| Crystal | Space group | System | Functional | Volume [A^3/atom] | experiment |
|---|---|---|---|---|---|
| CuZn2Ge | P63/mmc | - | DFT-HSE06 | 15.6 | - |
| Sc2GaN3 | I4/mmm | at 9 GPa | DFT-r2SCAN | 10.5 | - |
| AlGaNSb | P3m1 | - | r²SCAN-L | 18.3 | - |
| Bi₄Sn₂CdMg | I4̄ | - | DFT-HSE06 | 37.8 | - |
| CuIrTi₄ | P4/mmm | - | r²SCAN+SOC | 15.3 | - |
| ScAcTeO₆ | P312 | - | DFT-PBEsol | 14.6 | - |
| PdSrSi₃ | I4mm | - | DFT-PBEsol | 18.2 | - |
| Ru₄Sr₂Ge₂AsP | Amm2 | - | HSEsol+SOC | 18.1 | - |
| NiYAs | P6₃/mmc | - | TPSS | 18.0 | - |
| VRbSe₂ | I4̄m2 | - | DFT-PBEsol | 27.4 | - |
| AgScSSe | R3m | - | DFT-PBEsol | 21.5 | - |
| Sn₂YLi | I4/mmm | - | PET-OMat-S (machine-learned potential) | 24.0 | - |
| SnGePb₄ | P3m1 | - | PET-OMAD-S (machine-learned potential) | 36.8 | - |
| SnCdPb₂Se₄ | R3m | - | PBE0+SOC | 27.1 | - |
| Ca₄RbKCs₂Sb₄ | I4mm | - | DFT (LDA) | 38.6 | - |
| PdBaSi₃ | Fmm2 | - | DFT-PBEsol | 19.3 | - |
| Sn3PbSe2Te2 | Fmm2 | - | DFT-PBEsol | 29.8 | - |
| MgCaRb₂F₆ | Fm3̄m | - | DFT-HSE06 | 15.5 | - |
| titanium orthosilicate | Cmmm | - | vdW-DF3-opt1 | 9.2 | - |
| Nb7V | I4/mmm | - | DFT-r2SCAN | 17.5 | - |
| IrSr₂H₅ | I4mm | +1.2% axial strain in the [001] direction | DFT-r2SCAN | 14.0 | - |
| GaInAs₂ | R3m | - | DFT-r2SCAN | 25.6 | - |
| Ta2WMo2C5 | P3m1 | - | optPBE-vdW | 11.0 | - |
| Sc5Co4Pt | P4/mmm | - | DFT-PBEsol | 15.1 | - |
| Sr₂P | I4₁/amd | - | DFT-PBEsol | 39.1 | - |
| HfZrSnS6 | Cm | -1% biaxial strain in the (001) plane | HSE06+D3(BJ) | 21.3 | - |
| LaYSi₂ | Amm2 | - | DFT-r2SCAN | 23.9 | - |
| AlCu₂BS₄ | I4̄ | (001)-plane biaxial strain: +1.6% | SevenNet-0 (machine-learned potential) | 16.6 | - |
| Ru₄ZrMg | F4̄3m | - | OFR2 | 15.8 | - |
| PbCaS2 | R-3m | - | MACE-MPA-0 (machine-learned potential) | 25.3 | - |
| TaB2 | Pmmn | - | DFT-PBEsol | 10.3 | TaB2 (P6/mmm): volume = 8.90 Å³/atom (diffraction) |
| B₆P₂AsSb₃ | P3m1 | (101̄0)-plane biaxial strain: -1.6% | PET-MAD-S 1.6 (machine-learned potential) | 14.8 | - |